PET-OMAD-S (machine-learned potential) run on Cr3Si-type Nb3Sb finished: atomic volume = 18.0 Å³/atom; vs measured: volume = 18.19 Å³/atom (diffraction)
HSE run on Pt4Cd (R-3m, rhombohedral) finished: atomic volume = 15.8 Å³/atom
HSE run on Tl2GeS (I-42d, tetragonal) finished: atomic volume = 30.2 Å³/atom
PET-MAD-S 1.6 (machine-learned potential) run on Ag2Pt5 (I4/mmm, tetragonal) finished: atomic volume = 15.9 Å³/atom
GGA-PBEsol run on Ca2GeS3 (P-3m1, trigonal) finished: atomic volume = 21.5 Å³/atom
PET-MAD-S 1.6 (machine-learned potential) run on Cs2Rb2Au2AsP (Pm, monoclinic) finished: atomic volume = 34.3 Å³/atom
r2SCAN-L run on Sc4InGeC2 (P-6m2, hexagonal) finished: atomic volume = 17.6 Å³/atom
TPSS run on NiB (Cmcm, orthorhombic) finished: atomic volume = 7.9 Å³/atom; vs measured: volume = 8.02 Å³/atom (diffraction)
GGA-PBEsol run on ordered In1.5Al0.5Se3 (R3, rhombohedral) finished: atomic volume = 24.1 Å³/atom
LDA run on CaIn3 (Pm-3m, cubic) finished: atomic volume = 24.0 Å³/atom
r²SCAN run on TiNb2RuN2 (Imm2, orthorhombic) finished: atomic volume = 12.4 Å³/atom
GGA-PBEsol run on InGaAl3P5 (Imm2, orthorhombic) finished: atomic volume = 21.3 Å³/atom